{"compound": "tetragonal MnFeAl (110) surface", "space_group": "I4mm", "system": "9.4 Å thick film", "method": "HSE12", "net moment [μB/atom]": 2.00}
{"compound": "tetragonal Ta3Mo4 (001) surface", "space_group": "I4/mmm", "system": "11.2 Å thick film", "method": "PBEsol", "work function [eV]": 4.01}
{"compound": "rhombohedral Bi2Se2Te", "space_group": "R3m", "observed": "Bi2Se2Te (alloy, R-3m): band gap = 0.25 eV (ARPES at 10-80 K)", "method": "HISS", "computed smallest direct gap [eV]": 0.968}
{"compound": "In5Ga3Te8", "space_group": "I4/mmm", "system": "neutral Ga-on-Te antisite (next to 1 Ga and 5 In), 32-atom cell, from the pure elements", "method": "OFR2", "remark": "doubtful: it includes the strain energy of another functional's geometry", "defect formation energy [eV]": 1.11}
{"compound": "Fe5WSi4", "system": "slab cut parallel to the (110) plane, approximately 8 Å thick, indexed in the ordered unit cell, with Cr on the outermost Fe sites", "method": "PBEsol", "remark": "doubtful", "mean distance to the nearest neighbour [Å]": 2.374, "height between the outermost atoms [Å]": 6.316, "distance from a replaced site to the nearest atom of the rest of the film [Å]": 2.346}
{"compound": "Zn2In2S5", "space_group": "R3m", "system": "sheet, 2 layers", "method": "PET-OMAD-S+D3(BJ) (machine-learned potential)", "cleavage energy [J/m2]": 0.96}
{"compound": "orthorhombic V2WGe6", "space_group": "C222", "method": "vdW-DF3-opt1", "remark": "doubtful: it includes the strain energy of another functional's geometry", "energy of formation [eV/atom]": -0.11}
{"compound": "tetragonal Mg2RhAu", "space_group": "P4/mmm", "method": "r²SCAN", "computed band gap [eV]": 0.00}
{"compound": "orthorhombic Pd4SiP", "space_group": "Fddd", "method": "PBEsol", "density of states within about 0.4 eV of the Fermi level [states/eV per atom]": 0.554}
{"compound": "rhombohedral IrCo2Pt", "space_group": "R-3m", "method": "PBEsol", "computed band gap [eV]": 0.00}
{"compound": "TaNb3As2P2", "space_group": "C2", "system": "S substituting for As (site 2 of 2), 1 in 8", "method": "HSE06", "density of states within about 0.4 eV of the Fermi level [states/eV per atom]": 0.214}
{"compound": "orthorhombic Ta4GaTe2Se2S4", "space_group": "Imm2", "method": "optB88-vdW", "volume [Å³/atom]": 23.5}
{"compound": "monoclinic Ga2V2O7 (010) surface", "space_group": "C2/m", "system": "4.3 Å thick film", "method": "r²SCAN+rVV10", "work function [eV]": 4.64}
{"compound": "alpha-UO3", "space_group": "P-3m1", "system": "neutral H_i center, supercell of 36 atoms", "method": "PBEsol", "net spin moment of the cell [μB]": 1, "largest spin moment on one atom [μB]": 0.120}
{"compound": "CuAu-type CuInS2", "system": "P_In center, site fraction 1/8", "observed": "undoped CuInS2 (tetragonal, I-42d): band gap = 1.5 eV (direct)", "method": "HSE06", "computed widest gap near the Fermi level [eV]": 1.183, "computed gap between filled and empty levels [eV]": 1.183}
{"compound": "Hf3ZrRu4", "space_group": "Pmmm", "system": "neutral Ru vacancy (next to 6 Hf and 2 Zr), 32-atom cell, from the pure elements", "method": "OFR2", "remark": "doubtful: it includes the strain energy of another functional's geometry", "defect formation energy [eV]": 2.35}